Computed values

* titanium tungsten ruthenium nitride (TiWRu2N2) in P4mm, tetragonal: LDA formation enthalpy -0.07 eV atom⁻¹
* B20 MnSi, +1% isotropic strain within the (001) plane: GGA-PBEsol net spin moment 0.49 μB/atom; vs lab value: unstrained MnSi (cubic B20, P213): saturation moment per atom 0.2 μB (single crystal, SQUID magnetometry)
* copper aluminum selenide (CuAlSe2) in R-3m, rhombohedral: HSEsol calculated minimum direct band gap 2.672 eV; vs lab value: CuAlSe2 (I-42d): band gap 2.67 eV (direct)
* CoCu in Pmm2: EAM (force field) V/N 11.5 Å³/atom
* manganese iron germanide (MnFe2Ge) in R-3m, rhombohedral, -3% isotropic strain within the (0001) plane: GGA-PBE (remark: doubtful) V/N 11.1 Å³/atom
* niobium molybdenum nitride (NbMoN2) in P63/mmc, hexagonal: PW91 N(E) within ~0.2 eV of E_F 0.354 states/eV per atom
* Ba-Bi compound Ba4Bi3 in I-43d, cubic, -0.75% isotropic strain within the (111) plane: CHGNet 0.3.0 (machine-learned potential) E_strained − E_unstrained 0.381 meV/atom, avg. in-plane stress (+ = tension) -0.169 GPa
* HfTiMo2C4 in C2/m, -1% uniaxial strain along [010]: r2SCAN+SOC calculated band-gap energy 0.00 eV
* ordered Ge1.5Si1.5N4 in C2, monoclinic, -0.8% isotropic strain within the (001) plane: SevenNet-0 (machine-learned potential) E_strained − E_unstrained 1.951 meV/atom, avg. in-plane stress (+ = tension) -3.718 GPa
* cubic SrZrO3: WC V/N 14.1 Å³/atom; vs lab value: SrZrO3 (Pnma): volume 13.79 Å³/atom (diffraction)
* thallium fluoride (TlF), isolated sheet: vdW-DF-cx electron affinity 1.91 eV
* niobium phosphide (NbP) in I41md, tetragonal, [110] axis strained uniaxially by -1%: GGA-PBEsol (remark: without LO-TO splitting) highest-frequency Γ mode without LO–TO splitting 392 cm^-1; vs lab value: unstrained NbP (I41md): highest zone-centre phonon 391 cm⁻¹ (single crystal, Raman at room temperature)
* sodium oxide (NaO) in P-62m, hexagonal: GGA-PBEsol V/N 12.3 Å³/atom; vs lab value: volume 12.40 Å³/atom (diffraction)
* ordered Ga0.25Al0.75N in Cm, monoclinic, -0.75% isotropic strain within the (001) plane: GGA-PBEsol hole effective mass (harmonic mean over directions) 0.666 m_e, E_strained − E_unstrained 1.519 meV/atom, avg. in-plane stress (+ = tension) -2.940 GPa
* L11 PtAg: PET-OMat-S (machine-learned potential) V/N 16.4 Å³/atom
* Zr3TiO6Te2 in Pm, monoclinic, -0.8% isotropic strain within the (010) plane: r²SCAN V/N 16.6 Å³/atom